Simulation summary

Sn3S2Se4 (C2/m, No. 12) by HSE06@PBE => computed lowest direct band-gap energy E_dir 1.802 eV
delta-gallium selenide (P6_3mc, No. 186), 2D sheet, 4 layers by HSE06@PBE => computed lowest direct band-gap energy E_dir 1.815 eV; vs experimental value: GaSe (P63mc): band gap 2.3 eV (film, 3 layers, 77 K, scanning tunnelling spectroscopy)